DFT (r2SCAN) run on bcc vanadium metal, at 4 GPa finished: atomic volume = 13 Å³/atom [experimental value: V (Im-3m) at ambient pressure: volume = 13.83 Å³/atom (298 K, diffraction)]
DFT-PBEsol run on Mg2SrSi2 [P-3m1] finished: mass density = 2.520 g/cm³, mean NN distance = 2.797 Å, a = 4.430 Å, unit-cell parameter c = 7.459 Å, Mg-site bond length averaged over the 4 nearest neighbours = 2.706 Å